{"formula": "ordered Sn0.5Ge0.5O2", "sg": "P2_1/c", "case": "+1.6% biaxial strain in the (001) plane", "xc": "GGA-PBE", "calculated bandgap energy [eV]": 0.73}
{"formula": "Pt3In3Sn2", "sg": "Pm", "xc": "GGA-PBEsol", "calculated bandgap energy [eV]": 0.00}
{"formula": "ordered SnS0.5Se0.5", "case": "sheet", "xc": "HSE", "calculated bandgap energy [eV]": 1.62}
{"formula": "Zn4SnSiO8", "sg": "I-4", "case": "-1.5% biaxial strain in the (110) plane, other dimensions held", "xc": "HSE06@PBE", "calculated bandgap energy [eV]": 3.72}
{"formula": "Ga2GeMgN4", "sg": "Pmm2", "case": "+2% biaxial strain in the (001) plane", "xc": "HSE06@PBE", "calculated bandgap energy [eV]": 2.30}
{"formula": "ordered Cd0.5Hg0.5Br2", "case": "sheet, +1.6% uniaxial strain in its plane, at right angles to a shortest lattice vector", "xc": "HSE06@PBE", "calculated bandgap energy [eV]": 3.22}
{"formula": "BaCu2Se2", "sg": "I4/mmm", "xc": "GW (G0W0@PBE)", "remark": "doubtful: the step to a band edge, which was taken from another method's bands, may not hold here", "calculated bandgap energy [eV]": 0.70, "measured": "BaCu2Se2 (Pnma): band gap = 1.63 eV (diffuse reflectance)"}
{"formula": "AlO4P", "sg": "P3_121", "case": "on the lattice of FePO4", "xc": "GGA-PBE", "calculated bandgap energy [eV]": 5.32, "measured": "unstrained AlO4P (phase not stated): optical gap = 8.1 eV"}